Neutral Pt on the Rh site (PtRh) in tetragonal RhPtGa4 (space group P4/mmm, no. 123) (48 atoms/cell) was studied in hybrid DFT (HSE06) (remark: doubtful), where its density of states within about 0.4 eV of the Fermi level equals 0.385 states/eV per atom. Within AM05, the (110) face of monoclinic Sr3Cu2In4 (space group C2/m, no. 12) (17.2 Å thick layer) (remark: doubtful: the cells may differ in a second way, such as a distortion that only some of them made, so their differences needn't come from the stated change) is found to have a density of states within about 0.2 eV of the Fermi level of 0.651 states/eV per atom. Within DFT (r2SCAN), a (10-10) film of AuPd2InSn2 (about 12 Å thick (on the ordered crystal's own axes), with Pb for the outermost Sn) (remark: doubtful: the cells may differ in a second way, such as a distortion that only some of them made, so their differences needn't come from the stated change) is found to have a density of states within about 0.2 eV of the Fermi level of 0.329 states/eV per atom. Hf6VAs2 (space group P-62m) was studied in DFT (r2SCAN), where its lattice constant a equals 7.363 Å, its lattice constant c equals 3.682 Å, its density equals 12.22 g/cm³, its mean distance to the nearest neighbour equals 2.745 Å and its shortest distance between two atoms equals 2.602 Å. Within BEEF-vdW, HfLi4Hg (space group C2/m) (remark: doubtful: it relaxed to a cell whose proportions differ from the given one's by over 8%) is found to have a volume of 18.5 Å³/atom. Within hybrid DFT (HSE06), the (100) face of tetragonal Nb4CrN5 (space group I4/m, no. 87) (10.3 Å thick layer) (remark: doubtful) is found to have a density of states within about 0.2 eV of the Fermi level of 0.226 states/eV per atom. Rh at the In position (RhIn) in cubic In2Ge2O7 (space group Fd-3m, no. 227) (on 1 of 8 sublattice sites) was studied in AM05, where its net spin moment of the cell equals 2 μB and its largest spin moment on one atom equals 1.094 μB. The (11-20) face of hexagonal ordered Hf0.5Ti0.5Pd2Al (space group P-6m2, no. 187) (4.2 Å thick layer) was studied in HISS, where its density of states within about 0.2 eV of the Fermi level equals 0.558 states/eV per atom. Within PBEsol+DMFT, cubic Cs2CdNiF6 (space group Fm-3m, no. 225) (remark: not the ground state) is found to have a largest lasting moment of a d shell in the paramagnet of 1.938 μB and a largest instantaneous moment of a d shell of 1.954 μB. A (110)-cut slab of RuB2 (ca. 7 Å thick, outermost boron exchanged for phosphorus) was studied in hybrid DFT (HSE06), where its work function equals 5.16 eV. Within PBEsol+DMFT, Cu2Sb-type MnAlGe (space group P4/nmm) is found to have a largest lasting moment of a d shell in the paramagnet of 2.116 μB and a largest instantaneous moment of a d shell of 2.690 μB. Within hybrid DFT (HSE06), tetragonal SrY2O4 (space group I41/amd, no. 141) is found to have a calculated widest gap near the Fermi level of 5.283 eV and a calculated gap between filled and empty levels of 5.283 eV. When SrY2O4 (Pnma) is measured, the band gap is 6.1 eV (vacuum-ultraviolet reflectance). Within MACE-MPA-0 (machine-learned potential), trigonal YZr3Al8 (space group P3m1, no. 156) is found to have a bulk modulus of 116 GPa. Within r²SCAN+rVV10, As substituting for N (site 4 of 6) in NbW6CN6 (space group P3m1) (16.7% As) is found to have a density of states within about 0.4 eV of the Fermi level of 0.391 states/eV per atom. monoclinic LaScTa2O8 (space group P2, no. 3) was studied in MACE-MPA-0 (machine-learned potential), where its volume equals 13.2 Å³/atom. Within DFT (r2SCAN), a neutral H interstitial in BaYZn2Ge2 (space group P63/mmc) (36-atom cell, from the pure elements) is found to have a defect formation energy of -0.75 eV.